Computed values

Nd3FeO6 (space group No. 36) by r2SCAN+U and HSE06 -> static relative permittivity 14
Mg3TeO6 (space group No. 146) by r2SCAN -> static relative permittivity 9
GaSe (space group No. 12) by r2SCAN and r2SCAN+rVV10 -> static relative permittivity 9; vs experimental value: GaSe (phase not stated): static permittivity 6.2 (along c)
MgNbF6 (space group No. 12) by r2SCAN and HSE06 -> static relative permittivity 6
Ga2TiO5 (space group No. 15) by r2SCAN -> static relative permittivity 68
MnSb2S4 (space group No. 12) by r2SCAN+rVV10 and HSE06 -> static relative permittivity 23
TlFeBr4 (space group No. 52) by r2SCAN+U+rVV10 and HSE06 -> static relative permittivity 8
BiAsTeSe2 (space group No. 160) by r2SCAN and r2SCAN+rVV10 -> static relative permittivity 118
Rb2Cr2O7 (space group No. 15) by r2SCAN -> static relative permittivity 6
MgIn2Se2S2 (space group No. 166) by r2SCAN and r2SCAN+rVV10 -> static relative permittivity 10
MgScGaS4 (space group No. 62) by r2SCAN -> static relative permittivity 12
CaLaAl3O7 (space group Cmm2) by r2SCAN -> static relative permittivity 12
Cs6InAs3 (space group P21/m) by r2SCAN and r2SCAN+rVV10 -> static relative permittivity 13
chalcopyrite ZnSnP2 (space group I-42d) by r2SCAN -> static relative permittivity 13; vs experimental value: static permittivity 10 (chalcopyrite, 300 K)
BeZnGe2As4 (space group I-4) by r2SCAN -> static relative permittivity 14
beta-NaHSO4 by r2SCAN -> static relative permittivity 5
BaAg2S2 (space group I41/amd) by r2SCAN and r2SCAN+rVV10 -> static relative permittivity 12
Hf2Ni2AlBi (space group I-42d) by r2SCAN -> static relative permittivity 26
GdFeO3-type BiMnO3 by r2SCAN+U and HSE06 -> static relative permittivity 73; vs experimental value: BiMnO3 (monoclinic distorted perovskite, C2/c): static permittivity 18.5 (single crystal, 300 K, infrared reflectivity)
CuAu-ordered Ga0.5Al0.5N by r2SCAN -> static relative permittivity 9
NaMnSb (space group No. 129) by r2SCAN and HSE06 -> static relative permittivity 12
W3Te4Se2 (space group P3m1) by r2SCAN and r2SCAN+rVV10 -> static relative permittivity 14
MgNiF5 (space group No. 15) by r2SCAN+U and HSE06 -> static relative permittivity 8
ordered BaTe0.25Se0.5S0.25 (space group No. 74) by r2SCAN and r2SCAN+rVV10 -> static relative permittivity 13